First-principles data

With r2SCAN, we obtain for the Si_N-O_N complex in beta-Si₃N₄ (defect charge 0, N site with CN = 3, host d(N–Si) = 1.73–1.74 Å) (remark: such values missed their lab check; the frozen core may make Si's shifts 10 to 20% too large) an initial-state Si 2p binding-energy shift from the perfect crystal (one atom 1.0 Å from the defect's centre) of -3.69 eV, an initial-state Si 2p binding-energy shift from the perfect crystal (one atom 1.3 Å from the defect's centre) of -0.23 eV, an initial-state Si 2p binding-energy shift from the perfect crystal (one atom 2.2 Å from the defect's centre) of -0.93 eV, an initial-state Si 2p binding-energy shift from the perfect crystal (one atom 2.3 Å from the defect's centre) of 0.90 eV, an initial-state Si 2p binding-energy shift from the perfect crystal (one atom 2.8 Å from the defect's centre) of -0.65 eV and an initial-state Si 2p binding-energy shift from the perfect crystal (one atom 3.4 Å from the defect's centre) of 0.51 eV.
With r2SCAN with semicore states, we obtain for an O atom (bonded to 2 In and 2 Zn at 1.91 to 2.28 Å) in amorphous mixed oxide of indium, gallium and zinc in the atomic proportions 2:1:1 (pristine, quenched model 1) (remark: such values missed their lab check; a learned potential made the glass; the sign means little, as η is near 1) a quadrupole coupling C_Q of ¹⁷O of 2.18 MHz.
With r2SCAN with semicore states, we obtain for an In atom (bonded to 5 O at 2.04 to 2.16 Å) (the higher in coupling of 2 such) in indium gallium oxide (amorphous, 1 In per 1 Ga) (pristine, quenched model 4) (remark: such values missed their lab check, which had only other elements; a learned potential made the glass) a quadrupole coupling C_Q of ¹¹⁵In of 205 MHz.
Calculations on the gas-phase dissociative ionization e⁻ + PCl2(OEt) → PCl(OEt)⁺ + Cl + 2 e⁻ with ωB97M-V//ωB97X-D3(BJ) (remark: not checked against measurements) yield a thermochemical threshold energy at 0 K of 10.88 eV.
Calculations on Rh2Zn11 (I-43m) with rev-vdW-DF2 yield a shortest Rh-Zn distance of 2.599 Å and a shortest Zn-Zn distance of 2.602 Å.
With LAK on r2SCAN geometries, we obtain for an O atom (bonded to 2 In, 1 Ga and 1 Zn; 2.46 Å from the defect) at an O vacancy (charge +2; the missing O was bonded to 2 In and 2 Zn; nearest metals In at 2.4 Å, Zn at 2.4 Å, In at 2.4 Å, Zn at 2.5 Å and Zn at 3.2 Å) in amorphous InGaZnO4 (cooled at 270 K/ps) (remark: such values missed their lab check; a learned potential made the glass; the sign means little, as η is near 1) a quadrupole coupling C_Q of ¹⁷O of -1.38 MHz.
With LDA, we obtain for Lu-doped layered hexagonal Ga₀.₇₅Sc₀.₂₅N (4.17% of cation sites, layers held flat) (fully relaxed Ga₃₄Sc₁₂Lu₂N₄₈ supercell, one special quasi-random structure) (remark: not checked against measurements) a lattice constant a of 3.412 Å and a lattice constant c of 4.525 Å.
With PBEsol on HSE06 geometries, we obtain for the mean line of the regular Ge atoms inside the amorphous GeO2 in a stack of GeO₂/Ge(001) stack (structure 2) (remark: one small model of the interface) a standard deviation over atoms of the initial-state Ge 2p shift of 0.08 eV.
With r2SCAN+rVV10//rev-vdW-DF2, we obtain for the elementary step SiBr₂Cl* + * → SiBr₂* + Cl* on C54-TiSi₂(111) with Si termination (remark: not checked against measurements) a reaction energy (each species adsorbed separately) of 0.06 eV.
Calculations on a Zn atom (neighbours O at 1.99, 2.01, 2.11, 2.12 and 2.30 Å; nearest metal Zn at 3.00 Å; 3.66 Å from the defect) at interstitial H (charge 0; as H on metal; nearest metals Zn at 1.7 Å, Zn at 1.8 Å, Ga at 3.1 Å, Ga at 3.2 Å and Zn at 3.7 Å) in amorphous mixed oxide of indium, gallium and zinc in the atomic proportions 1:1:4 with LAK on r2SCAN geometries (remark: a learned potential made the glass; the structure isn't a minimum in HSE06; the isotropic part lacks core polarization; this form is never the stable one in HSE06) yield an isotropic ⁶⁷Zn hyperfine coupling of -6.6 MHz, a principal ⁶⁷Zn hyperfine value (smallest in size) of -5.2 MHz, a principal ⁶⁷Zn hyperfine value (middle in size) of -6.8 MHz and a principal ⁶⁷Zn hyperfine value (largest in size) of -7.7 MHz.
Calculations on V on Ge's site in zinc-blende GeSi (F-43m) (ordered model, charge -1, 2 unpaired electrons) with r2SCAN yield an on-site force constant of V (in any direction) of 12.3 eV/Å².
With transition-state theory on rev-vdW-DF2//r2SCAN+rVV10, we obtain for the reaction [C4H9N]H* + RuO4 → [C4H9N]ORuO2(OH)* at a full inhibitor layer of butylamine (bound by BuNH2 → C4H10N* + ½ H2; 6.1 per nm²) on clean (111) facet of Cu (A = 1.48 nm², P = 10 Pa) (remark: not checked against measurements; an unconfirmed saddle; with estimated vibrations) a log10 of the reverse rate constant in s⁻¹ (250 °C) of -0.4 and a log10 of the reaction probability per collision (250 °C) of -9.0.
Calculations on dissociative ionization of gas-phase RuH₂Cl by electron impact to give RuHCl⁺ + H + 2e⁻ with CCSD(T)//ωB97X-D3(BJ) (remark: not checked against measurements; a species has a lower, rearranged form) yield a thermochemical threshold energy at 0 K of 10.99 eV.
Calculations on the gas-phase ion-pair formation e⁻ + YFCl2 → YCl2⁺ + F⁻ + e⁻ with ωB97M-V//ωB97X-D3(BJ) (remark: not checked against measurements) yield a thermochemical threshold energy at 0 K of 10.06 eV.
Calculations on SiHCl₃ on Si(100)-(2×1) where every dimer carries one NH₂ on one atom and one H on the other, the NH₂ always on the same side of the row (associative (non-dissociative) adsorption at 0.85 nm⁻²) with rev-vdW-DF2//r2SCAN+rVV10 (remark: not checked against measurements; distant slab atoms move, so it may depend on the cell's size) yield an adsorption energy (negative if bound) of -0.44 eV.
With DD-RSH-CAM, we obtain for a Znᵢ center in ceria (CeO₂) (Fm3̄m, #225) (remark: a lower state may be missing; this method missed its lab check on levels) a zero phonon line (hole capture at charge +1) of 3.51 eV, a relaxation energy (hole capture at charge +1) of 1.05 eV, a mean phonon energy (hole capture at charge +1) of 66 meV, a lower bound on the Huang Rhys factor (hole capture at charge +1) of 15.8, a classical barrier to nonradiative capture (hole capture at charge +1) of 1.45 eV and an emission peak if radiative (hole capture at charge +1) of 2.47 eV.
Calculations on Hf(OEt)4 adsorbed on amorphous SiO2 with 2.1 OSiMe3 and 2.1 OH per nm² (associative (non-dissociative) adsorption at 0.69 nm⁻²) with r2SCAN+rVV10 (remark: not checked against measurements; one small patch, and a learned potential made the glass; counts from the monomer, though the vapour can be largely dimers; the surface is metastable, as it has a lower form) yield an adsorption energy (negative if bound) of -1.36 eV.
Calculations on *CH₃C(CH₂)C(CH₂)(CH₃)O + *O → *CH₃C(CH)C(CH₂)(CH₃)O + *OH on Ru(0001) with r2SCAN+rVV10//rev-vdW-DF2 (remark: the same calculation in rev-vdW-DF2 missed its lab check) yield an activation barrier from the separately adsorbed reactants of 1.67 eV.
Calculations on Al₃Li (Pm3̄m, #221) (off-stoichiometric, +0.2 at.% Li) with RPBE + dilute-defect thermodynamics (remark: the same calculation in r2SCAN missed its lab check on diffusion in compounds) yield an effective activation energy at 300 °C of diffusion by the Al vacancy, formation plus migration of 1.48 eV, an effective activation energy at 300 °C of diffusion by the Al antisite-vacancy pair, formation plus migration of 2.02 eV, an effective activation energy at 300 °C of diffusion by the Li antisite-vacancy pair, formation plus migration of 1.65 eV, an effective activation energy at 300 °C of diffusion by the divacancy, formation plus migration of 1.89 eV, an effective activation energy at 300 °C of diffusion by the Al interstitial, formation plus migration of 2.27 eV and an effective activation energy at 300 °C of diffusion by the Li interstitial, formation plus migration of 2.15 eV.
Calculations on the reaction [C6H5S]* + MoCl5 → Cl* + [C6H5S]MoCl4 at a full inhibitor layer of benzenethiol (bound by PhSH + OH* → C6H5S* + H2O; 2.7 per nm²), less one molecule per cell, on amorphous Al₂O₃ surface bearing 7.2 OH groups per nm² (1.11 nm² supercell) with r2SCAN+rVV10 (remark: an unconfirmed saddle; one patch of a glass that a learned potential made; the slab has a lower form) yield a reacting Mo-S distance at the transition state of 2.39 Å, a reacting Cl-Al distance at the transition state of 2.73 Å, a reacting Mo-Cl distance at the transition state of 2.54 Å and a reacting S-Al distance at the transition state of 2.70 Å.
With detailed balance with unit sticking on rev-vdW-DF2, we obtain for CH₃CH₂CH₃* on Al/Ni-terminated NiAl(110) (remark: this method missed its lab check on binding energies) a log10 of the desorption rate constant in s⁻¹ (200 °C) of 12.4, a log10 of the desorption rate constant in s⁻¹ (300 °C) of 12.8 and a log10 of the desorption rate constant in s⁻¹ (400 °C) of 13.0.
With PBEsol, we obtain for m-HfO₂ a lattice constant a of 5.075 Å, a lattice constant b of 5.156 Å, a lattice constant c of 5.243 Å and a lattice angle β of 99.625 °. Experiment gives it a = 5.117, b = 5.175, c = 5.291 Å (on the paper's own axes).
Calculations on the Pd-site vacancy at the Pd-terminated surface of the Fe₂P-type Pd₂Si(101̄1) slab (bulk-truncated surface, most stable termination) with RPBE (remark: not checked against measurements; the crystal distorts easily, so it may depend on the cell) yield an effective formation energy (against the bulk, stoichiometric crystal at 300 °C) of 0.33 eV.
Calculations on the gas-phase dissociative ionization e⁻ + TeMeBr → TeMe + Br⁺ + 2 e⁻ with r2SCAN-D4//ωB97X-D3(BJ) (remark: not checked against measurements) yield a thermochemical threshold energy at 0 K of 14.01 eV.